compound  space group  case  lab value  theory  calculated smallest valence-to-conduction band gap at the same k-point [eV]
Al7As4Sb3  R3m  biaxially strained by +1% in the (0001) plane  -  HSE  1.203
InBN2  P3m1  -  -  HSE06@PBE  1.798
Cd6ZnSTe6  Cm  biaxially strained by -0.5% in the (100) plane  -  HSE06@PBE  1.406
ordered Cd0.5Zn0.5S  R3m  constrained to the CdZnSe2 lattice  -  HSE06@PBE  1.973
ordered Sn0.5Si1.5GeC  Cm  +1% biaxial strain in (001), no Poisson relaxation  -  LAK  0.522
ordered CaHf0.5Zr0.5O3  P4/mmm  -  -  HSE03  5.178
cesium arsenide (Cs3As)  Fm-3m  -  -  WC  1.040
Mg6S5Se  P3m1  -  -  PBE0@PBE  4.457
trirutile magnesium tantalate  -  +1.6% strain applied along the [001] axis  MgTa2O6 (P42/mnm): optical gap 4.28 eV (at an unstated temperature, from the absorption edge in transmission, on a single crystal)  HSE06@PBE  4.837
antimony selenide (Sb2Se3)  Pnma  biaxially strained by -1% in the (100) plane  unstrained Sb2Se3 (orthorhombic, Pnma): smallest direct gap 1.17 eV (298 K)  PBE0@PBE  1.844
K5SnAs3  P21/c  +0.5% biaxial strain in the (001) plane  -  HSE06@PBE  1.248
cubic PbTiO3  Pm-3m  -  -  DFT-LDA  1.576
ordered MgTe0.5S0.5  P-4m2  -  -  GGA-PBEsol  1.637
Cs3SbAsCl9  P3m1  -  -  HSE06@PBE  3.299
antimony sulfobromide (SbSBr)  Pnma  constrained to the SbSI lattice  unstrained SbSBr (Pnma): band gap 2.22 eV  HSE06@PBE  2.536
rutile-type CaBr2  P42/mnm  -  -  HSE  5.664